Calculated properties

[GGA-PBEsol] Lu2CdSiO6 [No. 148] (remark: without LO-TO splitting): top zone-centre optical mode = 719 cm^-1
[MACE-MPA-0 (machine-learned potential)] Hg4MgSTe4 [No. 44], uniaxial strain ε = -1% along [001]: frequency of the lowest Γ-point optical mode (negative values denote imaginary frequencies) = 18.44 cm^-1
[GGA-PBEsol] Cu [No. 225], uniaxial strain ε = +1% along [110]: V/N = 11 Å³/atom [experiment: unstrained Cu (Fm-3m): volume 11.79 Å³/atom (293 K, diffraction)]
[SCAN] InNi2Zr [No. 194]: E_f = -0.5 eV/atom
[r2SCAN+rVV10] zinc-blende GaSb [No. 216], +2.4% equibiaxial strain in (111), other strain components zero: strain-induced change in total energy = 13.17 meV atom⁻¹, half-trace of the in-plane stress tensor (compression negative) = 2.890 GPa
[HSE] GaLi3 [No. 225], at 3 GPa: calculated bandgap = 0.0 eV
[HSE] GaAlIr4Sr4Si2 [No. 107]: E_f = -0.7 eV/atom
[SOGGA11] Bi2O2S [No. 164], ε_biax = +1% in the (0001) plane: V/N = 18 Å³/atom